fluorite-type PtAl2 (Fm-3m): calculated and measured properties

Formation energy
- calculated, RPA@r2SCAN: -0.902 eV/atom
- calculated, revPBE: -0.857 eV/atom
- calculated, PET-MAD-S 1.6 (machine-learned potential): -0.963 eV/atom
- calculated, vdW-DF-cx: -0.863 eV/atom
- calculated, LDA: -0.907 eV/atom
- calculated, SevenNet-l3i5 (machine-learned potential): -0.921 eV/atom
- calculated, HSE: -1.014 eV/atom
- calculated, r2SCANh: -1.015 eV/atom
- calculated, optB88-vdW: -0.96 eV/atom
- calculated, GGA-PBEsol: -0.869 eV/atom
- calculated, r²SCAN: -0.971 eV/atom
- calculated, vdW-DF-C09: -0.854 eV/atom
- calculated, SevenNet-0 (machine-learned potential): -0.95 eV/atom
- calculated, GGA-PBE: -0.88 eV/atom
- expt.: -252 kJ/mol, or -0.8706 eV/atom (formation enthalpy, quoted from the de Boer and Pretorius compilations)

Density
- calculated, r2SCAN+rVV10: 8.09 g/cm³
- calculated, r²SCAN: 8.04 g/cm³
- calculated, r2SCANh: 8.08 g/cm³
- calculated, GGA-PBE: 7.874 g/cm³
- calculated, GGA-PBEsol: 8.069 g/cm³
- expt.: 7.963 g/cm³ (X-ray)

Lattice constant a
- calculated, GGA-PBE: 5.945 Å
- calculated, GGA-PBEsol: 5.896 Å
- calculated, r²SCAN: 5.901 Å
- expt.: 5.91 Å (fluorite, 298 K)
- expt.: 5.92 Å (cF12)

Volume
- calculated, MEAM (force field): 17.62 Å³/atom
- calculated, LDA: 16.76 Å³/atom
- calculated, MS2: 17.07 Å³/atom
- calculated, rev-vdW-DF2: 17.33 Å³/atom
- calculated, LAK: 17.31 Å³/atom
- calculated, r²SCAN: 17.15 Å³/atom
- calculated, GGA-PBEsol: 17.08 Å³/atom
- calculated, HSE: 17.14 Å³/atom
- calculated, GGA-PBE: 17.52 Å³/atom
- calculated, optB88-vdW: 17.48 Å³/atom
- calculated, TM: 16.95 Å³/atom
- calculated, r2SCANh: 17.06 Å³/atom
- calculated, PET-MAD-S 1.6 (machine-learned potential): 17.24 Å³/atom
- calculated, rSCAN: 17.19 Å³/atom
- expt.: 17.20 Å³/atom (diffraction)

Band gap
- calculated, MS1: 0.00 eV
- calculated, LDA: 0.00 eV
- calculated, mBEEF: 0.00 eV
- calculated, WC+SOC: 0.00 eV
- calculated, vdW-DF-C09: 0.00 eV
- calculated, SCAN: 0.00 eV
- calculated, revPBE+SOC: 0.00 eV
- calculated, MS-B86bl: 0.00 eV
- calculated, GGA-PBE: 0.00 eV
- calculated, LDA+SOC: 0.00 eV
- calculated, SCAN+rVV10: 0.00 eV
- calculated, HSE: 0.00 eV
- calculated, GW (G₀W₀@PBEsol): 0.00 eV
- calculated, r2SCAN+SOC: 0.00 eV
- expt.: 0 eV (a metal, no gap)

Superconducting temperature
- calculated, PBEsol with spin–orbit coupling, by McMillan's formula: 0.36 K
- calculated, anisotropic Eliashberg theory in PBEsol: 0.3 K
- calculated, r²SCAN: 0.43 K
- calculated, PBEsol with spin–orbit coupling: 0.27 K
- calculated, r2SCAN, by McMillan's formula: 0.56 K
- calculated, isotropic Eliashberg theory in PBEsol: 0.3 K
- calculated, r2SCAN, by Allen and Dynes formula: 0.57 K
- calculated, PBEsol with spin–orbit coupling, by Allen and Dynes formula: 0.36 K
- expt.: 0.55 K
- expt.: 0.5 K (CaF2 type)